Q: What does r²SCAN give for Ni5BaP3 (Cmcm)?
A: The total magnetic moment per atom is 0.00 μB/atom.

Task: estimate the r²SCAN result for Bi4Pd3La3 (I-43d).
Answer: modulus of rigidity 20 GPa and modulus of elasticity in tension 55 GPa

Q: What does r2SCAN+U give for VO(AsO4) (P4/n) (element: Li)?
A: The average lithium insertion voltage is 3.60 V and the Li insertion capacity is 126 mAh/g.

Q: What does r²SCAN give for SrBi2F8 (C2/m)?
A: The ΔEf is -3.04 eV/atom.

Q: What does r²SCAN give for CdLaSb2 (P4/nmm)?
A: The volume per atom is 28.3 Å^3/atom.

Task: estimate the r²SCAN result for WNa2F6 (I4/mmm).
Answer: ΔEf -2.67 eV/atom

Q: What does r²SCAN give for Mn3Os (Cmcm)?
A: The mass per unit volume is 10.72 g/cm³, the cohesive energy (E_coh) is 4.52 eV/atom and the density of states at the Fermi level is 0.70 per eV per atom.

Q: What does r²SCAN give for Ti3ReCu (I4mm)?
A: The calculated band gap Eg is 0.00 eV.

Q: What does r2SCAN+rVV10 give for CaSr4Sb4 (Cmce)?
A: The total magnetic moment per atom is 0.00 μB/atom.

Task: estimate the r2SCAN+rVV10 result for K2BaTiS4 (I-42m).
Answer: calculated band gap Eg 2.25 eV

Q: What does r²SCAN give for Lu3Y12Ni2 (I4/mmm)?
A: The largest local moment is 0.53 μB, the saturation magnetization is 0.01 T, the absolute spin polarisation at the Fermi level is 6 % and the energy of the lowest non-ferromagnetic order relative to the ferromagnetic state is -75 meV per magnetic atom.

Q: What does r²SCAN give for ZnSr2TeO6 (Fm-3m)?
A: The total magnetic moment per atom is 0.00 μB/atom.

Q: What does r²SCAN give for Ni2CuGa4 (P4/mmm)?
A: The compression modulus is 132 GPa.

Task: estimate the r²SCAN result for HfSiS (P4/nmm) (treated as non-magnetic).
Answer: volume per atom 16.6 Å^3/atom
Measurements on HfSiS (P4/nmm) find a volume of 16.52 Å³/atom (diffraction).

Task: estimate the HSE06 result for BaSi3P2S4 (C2/c).
Answer: calculated band gap Eg 3.01 eV

Task: estimate the r²SCAN result for AlPtRh4Mn2B2 (P4/mbm).
Answer: volume per atom 12.6 Å^3/atom

Q: What does r2SCAN+rVV10 give for HfHgSe2 (P-3m1)?
A: The total magnetic moment per atom is 0.00 μB/atom.

Q: What does r²SCAN give for Sn2CsO3F3 (F-43m)?
A: The volume per atom is 16.8 Å^3/atom.

Q: What does r²SCAN give for RhV (Cmmm)?
A: The largest local moment is 0.52 μB, the saturation magnetization is 0.00 T, the absolute spin polarisation at the Fermi level is 0.0 % and the energy of the lowest non-ferromagnetic order relative to the ferromagnetic state is -4 meV per magnetic atom.

Task: estimate the r2SCANh result for perovskite TiHgO3 (R-3c).
Answer: calculated minimum direct band gap 2.64 eV, calculated band gap in the presence of spin-orbit coupling 2.57 eV, mass per unit volume 8.71 g/cm³ and formation energy ΔEcp relative to the most competing phases 71 meV/atom

Q: What does HSE06 give for ScHBr2 (P6_3/mmc)?
A: The calculated band gap Eg is 3.53 eV.

Task: estimate the r2SCAN+U result for Mo2O11P2 (P-1).
Answer: ΔEf -2.14 eV/atom

Task: estimate the r²SCAN result for AlLi2BO4 (Pmn2_1).
Answer: ΔEf -2.71 eV/atom

Task: estimate the r2SCAN+rVV10 result for cubic perovskite NbAgO3.
Answer: mass per unit volume 6.70 g/cm³, formation energy ΔEcp relative to the most competing phases 33 meV/atom and cohesive energy (E_coh) 5.79 eV/atom
Measurements on NbAgO3 (phase not stated) find a density of 6.8 g/cm³ (theoretical (X-ray) density).